Calculated properties

## SrMg2Ti2O7 (Imm2), at 4 GPa
PET-OMat-S+D3(BJ) (machine-learned potential) results
volume: 10.8 Å³/atom

## Ca2Pb3Bi2O2 (P-4m2, #115)
HSE12s results
volume: 26.1 Å³/atom

## 2H-silicon carbide (P6_3mc, #186), ε_biax = -0.75% in the (11-20) plane
r²SCAN results
volume: 10.2 Å³/atom
experimental value: unstrained SiC (P63mc): volume 10.34 Å³/atom (diffraction)

## ordered Rb0.8K0.2H (R-3m, #166), ε_biax = -2% in the (0001) plane
PET-OMat-S (machine-learned potential) results
volume: 25.9 Å³/atom

## CdHg2Zn3S6 (P3m1)
r²SCAN results
volume: 22.5 Å³/atom

## SiH3Br (Pmn21)
r2SCAN+D3(BJ) results
volume: 17.9 Å³/atom

## CsZnAs (C2/m, #12)
r2SCAN+D3(BJ) results
volume: 32.1 Å³/atom

## ferruccite (sodium tetrafluoroborate) (Cmcm, #63)
r2SCAN+D3(BJ)-ATM results
volume: 11.4 Å³/atom
experimental value: volume 12.11 Å³/atom (diffraction)